With MACE-MPA-0 (machine-learned potential), we obtain for CuAl [P4/mmm] ((001) plane strained biaxially by +0.75%) a V/N of 13.4 Å³ per atom. Measurements on unstrained CuAl (C2/m) find a volume of 14.03 Å³/atom (diffraction).